{"formula": "BaFeZnAs2", "sg": "Pnma", "xc": "DFT-PBE", "formation enthalpy [eV/atom]": -0.53}
{"formula": "PtSrBaO4", "sg": "I4mm, tetragonal", "xc": "DFT-PBE", "cell volume per atom [Å3/atom]": 15.3}
{"formula": "Al2AsSb", "sg": "P3m1, trigonal", "xc": "DFT-PBEsol", "formation enthalpy [eV/atom]": -0.23}
{"formula": "Ag2Cs3Cl5", "sg": "P4/mmm, tetragonal", "xc": "DFT (LDA)", "remark": "doubtful", "hole effective mass mh* harmonically averaged over directions [m0]": 1.031}
{"formula": "CoFeK2Se4", "sg": "C2, monoclinic", "case": "+2.4% (001) biaxial strain", "xc": "DFT-PBE", "cell volume per atom [Å3/atom]": 28.5}
{"formula": "W3TeO12", "sg": "Pmm2, orthorhombic", "xc": "DFT-PBE", "remark": "doubtful: it includes the strain energy of another functional's geometry", "formation enthalpy [eV/atom]": -1.75}
{"formula": "Zn2CdMg3Te6", "sg": "Pm, monoclinic", "xc": "DFT-PBE", "cell volume per atom [Å3/atom]": 33.1}
{"formula": "SnSrLi2S4", "sg": "I-42m, tetragonal", "xc": "PBE+D3", "remark": "doubtful", "me* [m0]": 0.72}
{"formula": "MoWVSi6", "sg": "Fmm2, orthorhombic", "xc": "DFT-r2SCAN", "remark": "doubtful: it includes the strain energy of another functional's geometry", "formation enthalpy [eV/atom]": -0.38}
{"formula": "Zr5NbN6", "sg": "P-3m1", "xc": "DFT-PBE", "formation enthalpy [eV/atom]": -1.64}
{"formula": "MoSeTe", "case": "2D slab", "xc": "DFT-HSE06", "calculated minimum direct band gap [eV]": 1.921}
{"formula": "Ni3K2Se4O12", "sg": "C2/m, monoclinic", "xc": "PBE+U", "net magnetization [μB/atom]": 0.10}
{"formula": "Hg4MgS5", "sg": "I-4m2, tetragonal", "case": "lattice fixed to that of CdHg4S5", "xc": "MACE-MPA-0 (machine-learned potential)", "bulk modulus B [GPa]": 44}
{"formula": "Au2MnLa", "sg": "P4/mmm, tetragonal", "xc": "PET-OMat-S (machine-learned potential)", "isotropic shear modulus μ (Hill approximation) [GPa]": 21.66, "modulus of elasticity (Hill average) [GPa]": 59.43, "elastic constant C11 [GPa]": 81.44, "elastic constant C12 [GPa]": 65.88, "elastic constant C13 [GPa]": 73.41, "elastic constant C33 [GPa]": 141.7}
{"formula": "Bi2SrO6", "sg": "P-31m, trigonal", "experimental value": "a = 5.541, c = 5.34 Å (diffraction)", "xc": "DFT-PBEsol", "a [Å]": 5.568, "unit cell dimension c [Å]": 5.346, "crystallographic density Dx [g/cc]": 6.960, "mean NN distance [Å]": 2.165}
{"formula": "Sn2Ge3Si3", "sg": "P3m1, trigonal", "case": "under an applied pressure of 2 GPa", "xc": "PET-OMAD-S (machine-learned potential)", "cell volume per atom [Å3/atom]": 23.6}
{"formula": "SnZr2HfS8", "sg": "C2/m, monoclinic", "case": "+1.5% (001) biaxial strain", "xc": "DFT-PBE", "a [Å]": 12.96, "b-axis lattice constant [Å]": 7.521, "unit cell dimension c [Å]": 7.424, "crystallographic density Dx [g/cc]": 4.143, "mean NN distance [Å]": 2.581, "d_min(Sn–first shell) [Å]": 2.606}
{"formula": "W2TiMoSe8", "sg": "Pmm2", "case": "-1% biaxial strain in the (010) plane", "xc": "r2SCAN+D3(BJ)", "density of electronic states g(E) within roughly 0.4 eV on either side of the Fermi level [states/eV per atom]": 0.246, "total energy per atom referenced to zero strain [meV atom⁻¹]": 3.116, "mean in-plane stress (negative in compression) [GPa]": -2.282}
{"formula": "γ′-AlNi3", "sg": "Pm-3m, cubic", "experimental value": "Debye temperature = 467 K (Cu3Au type, calorimetric, from fit at 10 to 15 K)", "xc": "EAM (force field)", "aggregate compressional wave velocity VP [km s⁻¹]": 4.976, "vt (polycrystal) [km s⁻¹]": 2.501, "elastic Debye temperature θD [K]": 363.6}
{"formula": "GaInAsSb", "sg": "Ima2, orthorhombic", "xc": "DFT-r2SCAN", "crystallographic density Dx [g/cc]": 5.510, "mean NN distance [Å]": 2.587, "a [Å]": 8.631, "b-axis lattice constant [Å]": 8.644, "unit cell dimension c [Å]": 12.32}
{"formula": "Ni5AuSn2", "sg": "Amm2", "xc": "vdW-DF-cx", "formation enthalpy [eV/atom]": -0.05}
{"formula": "anatase (TiO2)", "case": "under an applied pressure of 12 GPa", "experimental value": "TiO2 (I41/amd) at ambient pressure: volume = 12.01 Å³/atom (diffraction)", "xc": "GFN1-xTB (tight binding)", "cell volume per atom [Å3/atom]": 9.3}
{"formula": "InBP2", "sg": "R3m", "case": "at 3 GPa", "xc": "PBE+D3", "total DOS at the Fermi energy [states/eV per atom]": 0.100}
{"formula": "hexagonal close-packed Tl", "xc": "PBE+D3(BJ)", "density of electronic states g(E) within roughly 0.2 eV on either side of the Fermi level [states/eV per atom]": 0.440, "mean Fermi speed [10⁵ m/s]": 10.98, "direction-averaged Drude plasma frequency [eV]": 7.519, "intraband plasma energy for polarisation parallel to the basal plane [eV]": 7.012, "Drude ħω_p (c-axis component) [eV]": 8.442, "direction-averaged resistivity scaling figure of merit (ρ0λ) [10⁻¹⁶ Ω m²]": 11.18}
{"formula": "Sn6LaCa", "sg": "P4/mmm, tetragonal", "case": "+2% (110) biaxial strain", "xc": "DFT-PBEsol", "density of electronic states g(E) within roughly 0.2 eV on either side of the Fermi level [states/eV per atom]": 0.497, "total energy per atom referenced to zero strain [meV atom⁻¹]": 7.308, "mean in-plane stress (negative in compression) [GPa]": 2.111}
{"formula": "TaCe3O6Cl3", "sg": "P63/m, hexagonal", "xc": "DFT-PBEsol", "net magnetization [μB/atom]": 0.15}
{"formula": "Ti4CN3", "sg": "Cmmm", "case": "+1% biaxial strain in the (001) plane", "xc": "r2SCAN+rVV10", "density of electronic states g(E) within roughly 0.2 eV on either side of the Fermi level [states/eV per atom]": 0.357}
{"formula": "VC", "sg": "P-6m2, hexagonal", "case": "+1% (0001) biaxial strain", "xc": "DFT-PBE", "density of electronic states g(E) within roughly 0.2 eV on either side of the Fermi level [states/eV per atom]": 0.766, "mean Fermi speed [10⁵ m/s]": 2.663, "DOS spin polarization near EF [%]": -7.07, "largest atomic spin magnetic moment [μB]": 0.481}
{"formula": "CO2", "sg": "P3121, trigonal", "xc": "MACE-MPA-0 (machine-learned potential)", "formation enthalpy [eV/atom]": -0.91}
{"formula": "Cd2Au3Pd2Si3", "sg": "P2/m, monoclinic", "xc": "PET-OMat-S (machine-learned potential)", "bulk modulus B [GPa]": 104}
{"formula": "Zn2SSe", "sg": "P-4m2, tetragonal", "xc": "PBE+D4", "cell volume per atom [Å3/atom]": 21.2}
{"formula": "MnP-type FeAs", "sg": "Pnma", "case": "+1.6% biaxial strain in the (001) plane", "experimental value": "unstrained FeAs (Pnma): volume = 13.82 Å³/atom (diffraction)", "xc": "DFT-PBEsol", "cell volume per atom [Å3/atom]": 13.2}